| compound | symmetry | case | method | remark | calculated energy gap [eV] | experiment |
|---|---|---|---|---|---|---|
| YScGaN3 (yttrium scandium gallium nitride) | P3m1 | -2.4% biaxial strain in the (0001) plane | HSE06 | - | 1.75 | - |
| YOI | P4/nmm | - | LDA | - | 3.25 | - |
| GaSb | - | sheet | PBEsol | - | 0.00 | - |
| SnGe6C | P3m1 | - | PW91 | - | 0.00 | - |
| InTe (indium telluride) | R3m | - | PBE+D3(BJ) | - | 0.20 | InTe (I4/mcm): band gap 0.22 eV (polycrystal, optical absorption) |
| Ba2AlVS6 (barium aluminum vanadium sulfide) | P4/mmm | - | PBE | - | 0.00 | - |
| FeSi-type RuSi | P213 | - | HSE06@PBE | - | 0.47 | band gap 0.26 eV (electrical transport) |
| Pb2CuWSe6 (lead copper tungsten selenide) | I4/m | - | PBE | - | 0.00 | - |
| HfPbO2S | P4/mmm | - | r²SCAN | - | 1.82 | - |
| AlB3N2P2 | P3m1 | - | HSE06@PBE | - | 1.75 | - |
| MgZn4O5 (magnesium zinc oxide) | I-4m2 | - | SCAN | - | 1.48 | Zn0.8Mg0.2O (alloy, wurtzite, P63mc): optical gap 3.75 eV (film, 300 K, nominal composition, Mg fraction 0.1725 by EDX, Tauc plot of absorption) |
| Nb2W2Se7Te | P3m1 | - | PBE+D3(BJ) | - | 0.00 | - |
| HfTiO4 | P-4m2 | - | GW (G0W0@LDA) | - | 4.00 | HfTiO4 (orthorhombic, Pbcn): optical gap 3.42 eV (film, annealed, indirect allowed transition, XPS Hf:Ti 0.38:0.62, optical absorption) |
| SnSi3 (tin silicide) | P-4m2 | +1% biaxial strain in the (110) plane | HSE06 | - | 0.70 | - |
| W3MoO12 | P4mm | -1.5% biaxial strain in the (001) plane | PBE | doubtful: the gap is so narrow that the bands may be crossed or inverted | 0.09 | - |
| ScPb2NbO6 (scandium lead niobium oxide) | Amm2 | -1.5% biaxial strain in the (001) plane, other dimensions held | HSEsol | - | 3.72 | unstrained ScPb2NbO6 (alloy, Pm-3m): band gap 3.2 eV (optical absorption edge) |